First-principles data

Q: What does r²SCAN give for hexagonal Gd2TlN in P6_3/mmc?
A: The net spin moment is 0.0 μB/atom.

Task: estimate the r²SCAN result for CaPd2H2 in P-3m1.
Answer: V/N 12 A^3/atom

Task: estimate the GGA-PBE result for rhombohedral BaSc(BO3)(CO3) in R3c.
Answer: calculated direct gap E_g^dir 4.11 eV

Q: What does GGA-PBE give for tetragonal La2CeO4Te in P4/mmm?
A: The net spin moment is 0.0 μB/atom.

Q: What does r²SCAN give for trigonal ThCu2As2 in P-3m1?
A: The formation energy is -0.7 eV/atom.

Q: What does r2SCAN+U+rVV10 give for WMoCl6 in P-31c?
A: The maximum magnetic moment on an individual atom is 2.12 μ_B, the volume magnetization μ_0M is 0.00 T and the min(E_non-FM) − E_FM is -27 meV per magnetic atom.

Task: estimate the r²SCAN result for cubic MgRhPdSb in F-43m (no spin).
Answer: V/N 16 A^3/atom

Q: What does r²SCAN give for tetragonal CsCo2Bi2 in I4/mmm (remark: the magnetic order is undecided)?
A: The net spin moment is 0.0 μB/atom.

Q: What does r²SCAN give for rhombohedral Zr2Mn3Si in R-3m?
A: The mass density is 6.59 g cm⁻³, the energy above the convex hull of competing phases is 76 meV atom⁻¹, the cohesive energy of the solid is 4.68 eV/atom and the D(E_F) is 0.71 per eV per atom.

Q: What does r²SCAN give for tetragonal YCd2 in P4/nmm?
A: The mass density is 7.31 g cm⁻³, the cohesive energy of the solid is 2.43 eV/atom and the D(E_F) is 0.33 per eV per atom.

Task: estimate the HSE result for tetragonal MgCdS2 in I-42d.
Answer: calculated band gap E_g 3.3 eV

Q: What does r²SCAN give for tetragonal TmIrPd8 in P4/m (remark: 4f moments left out; the magnetic order is undecided)?
A: The maximum magnetic moment on an individual atom is 0.24 μ_B, the volume magnetization μ_0M is 0.04 T, the spin polarization ratio at the Fermi energy (absolute value) is 1 % and the min(E_non-FM) − E_FM is 2 meV per magnetic atom.

Q: What does r²SCAN give for trigonal VNi3Al2 in P-3m1?
A: The bulk modulus is 191 GPa.

Task: estimate the r2SCAN+rVV10 result for 2H-molybdenum(IV) selenide.
Answer: mass density 6.81 g cm⁻³, energy above the convex hull of competing phases -241 meV atom⁻¹ and cohesive energy of the solid 4.56 eV/atom
In experiments on it, the density is 6.9 g/cm³ and the cohesive energy is 4.55 eV per atom (heats of formation).

Task: estimate the r2SCAN linear response result for VWCl5 in Cm (transition: Néel).
Answer: Curie-Weiss temperature from linear response -370 K

Task: estimate the r²SCAN result for alpha-zinc metaphosphate in C2/c.
Answer: mass density 3.63 g cm⁻³, energy above the convex hull of competing phases -37 meV atom⁻¹ and cohesive energy of the solid 5.03 eV/atom
In the lab, ZnP2O6 (amorphous) shows a density of 2.88 g/cm³ (melt-quenched glass).

Task: estimate the r2SCAN+rVV10 result for orthorhombic SnBrF in Pnma.
Answer: mass density 5.23 g cm⁻³, energy above the convex hull of competing phases 12 meV atom⁻¹ and cohesive energy of the solid 3.59 eV/atom

Q: What does r2SCAN+U give for rhombohedral La2NiGeO6 in R-3?
A: The formation energy is -2.8 eV/atom.

Task: estimate the HSE result for monoclinic LiMgAgC4 in P2/c.
Answer: calculated direct gap E_g^dir 3.62 eV

Task: estimate the RPBE result for CoSnO3 in R-3 (compare: mixture).
Answer: V_0 (RPBE) 12.09 A^3/atom, RPBE formation energy -1.023 eV/atom and maximum local magnetic moment (RPBE) 2.49 μ_B

Task: estimate the r2SCAN with spin-orbit coupling result for IrTeBr in P3m1.
Answer: spin splitting at the top of the valence band with the r2SCAN meta-GGA 216 meV, CB-edge spin splitting Δ_c from r2SCAN 136 meV and ΔE_valley (VBM, r2SCAN) 216 meV

Q: What does r²SCAN give for rhombohedral InGaTe2 in R3m?
A: The net spin moment is 0.0 μB/atom.

Q: What does r²SCAN give for hexagonal SrHg2 in P6/mmm?
A: The mass density is 9.45 g cm⁻³, the energy above the convex hull of competing phases is -55 meV atom⁻¹, the cohesive energy of the solid is 1.47 eV/atom and the D(E_F) is 0.54 per eV per atom.

Q: What does r²SCAN give for AgFeS2 in P1?
A: The V/N is 21 A^3/atom.
When AgFeS2 (I-42d) is measured, the volume is 20.62 Å³/atom (diffraction).

Q: What does r2SCAN+rVV10 give for triclinic Cs2C7N10 in P1?
A: The energy above the convex hull of competing phases is 39 meV atom⁻¹.

Task: estimate the r2SCAN+rVV10 result for tetragonal LiBaAgS2 in I-4m2.
Answer: V/N 21 A^3/atom

Task: estimate the GGA-PBE result for monoclinic K3BeAlS4 in C2.
Answer: formation energy -1.2 eV/atom

Task: estimate the r2SCAN+U result for MnMo2O4 in Cmcm.
Answer: net spin moment 0.0 μB/atom

Q: What does r²SCAN give for tetragonal BaPa2O6 in P4/mmm?
A: The net spin moment is 0.0 μB/atom.

Q: What does r2SCAN+U give for orthorhombic Lu3Ni2TaO9 in Pna2_1?
A: The mass density is 9.53 g cm⁻³ and the energy above the convex hull of competing phases is 46 meV atom⁻¹.

Task: estimate the r2SCAN with spin-orbit coupling result for rhombohedral Tl2Y2SnS5 in R3m.
Answer: spin splitting at the top of the valence band with the r2SCAN meta-GGA 24 meV, Rashba parameter at the VBM (r2SCAN) 0.26 eV Å, uniaxial share of the spin texture around the valence band maximum, calculated with r2SCAN 50 %, CB-edge spin splitting Δ_c from r2SCAN 8 meV and r2SCAN Rashba coefficient α_R at the CBM 0.27 eV Å

Q: What does HSE give for Cs2CuAuSe6 in C2?
A: The calculated band gap E_g is 1.4 eV.